DFT results

layered LiVO2 (R-3m) by derived from harmonic phonons (r²SCAN+U, with PBEsol+U's Born charges) -> harmonic volumetric phonon heat capacity ρc_v at 298 K calculated with r²SCAN+U 3.51 MJ/(m³·K)
RaPdPb (#198) by r²SCAN+rVV10 -> density ρ 9.13 g/cm^3, cohesion energy 3.68 eV/atom, total density of states (TDOS) at EF 0.21 per eV per atom
NaLuS₂ (#166) by r²SCAN -> calculated energy band gap 2.7 eV
Cs₃LaCl₆ (#225) by HSE06 -> calculated direct gap Eg^dir 6.08 eV
ilmenite TiSnO₃ by r²SCAN with independent particles and HSE06's gap, at 589 nm -> birefringence at 589 nm (if below the direct band gap) 0.132, real part of the refractive index at 589 nm (provided the direct gap exceeds the photon energy) 2.38
HgIn₂Se₄ (#121) by HSE06 -> calculated energy band gap 1.4 eV; vs lab value: HgIn2Se4 (I-4): band gap = 1.58 eV (experimental column of Table 2)
Na₄SnS₄ (#114) by r²SCAN+rVV10 -> calculated energy band gap 2.6 eV; vs lab value: Na4SnS4 (tetragonal, second modification): band gap = 3.25 eV
GaSiSe (R-3m) by HSE06+D3 -> net magnetic moment μ 0.0 μ_B/atom
ZrSn₂S₆ (#12) by r²SCAN, of the electrons alone, at long wavelengths -> RI 2.606, optical birefringence 0.809
BaAu₂H₂ (#160) by PBEsol -> net magnetic moment μ 0.0 μ_B/atom
orthorhombic BeSiN₂ (#33) by HSE06 -> calculated energy band gap 6.5 eV
YBe₃Al (#119) by r²SCAN -> density ρ 3.29 g/cm^3, cohesion energy 4.00 eV/atom, total density of states (TDOS) at EF 0.358 per eV per atom
Hg₂InSe₃I (#1) by r²SCAN+rVV10 -> density ρ 6.80 g/cm^3, energy above the convex hull of competing phases 38 meV per atom, cohesion energy 2.37 eV/atom
Ti₂GeN₄ (#227) by HSE06 -> calculated energy band gap 0.0 eV
ScRhGe₂ (#55) by r²SCAN -> ΔHf -0.8 eV/atom
La₃SnO (#221) by r²SCAN+rVV10 -> ΔHf -1.7 eV/atom
TlPbBr3 (Cmcm) by r²SCAN, of the electrons alone -> optical birefringence 0.115, RI 2.225
Na₄In₂F (#65) by r²SCAN -> net magnetic moment μ 0.0 μ_B/atom
KBi₄ (#216), element: K by a learned potential, harmonic, on a structure that the potential relaxed and DFT didn't -> minimum optical mode frequency at Γ from a machine-learning force field (MLFF, imaginary modes negative) 26 1/cm, highest zone-centre mode wavenumber from an ML force field neglecting LO/TO splitting 93 1/cm, minimum phonon frequency over cell-doubling q-points with a machine-learned interatomic potential (negative values denote imaginary frequencies) 19 1/cm, largest imaginary phonon frequency from a machine-learning potential (given as negative, 0 if none) 0 1/cm, highest phonon wavenumber calculated with a machine-learning force field 97 1/cm, average vibrational frequency calculated with a machine-learned force field 58 1/cm
BaMnZnP₂ (#119) by r²SCAN, averaged at 300 K -> average effective mass of holes 0.48 mₑ
RbB₂F₇ (#5) by PBE0 -> ΔHf -3.1 eV/atom
Sm2HgGe2 (P4/mbm) by r²SCAN (remark: 4f moments left out) -> net magnetic moment μ 0.0 μ_B/atom
BaCaHg (#107) by r²SCAN -> ΔHf -0.4 eV/atom
RbAg5Se3 (P4/nbm) by r²SCAN+rVV10 -> V/N 22 Å^3/atom; vs lab value: volume = 22.83 Å³/atom (diffraction)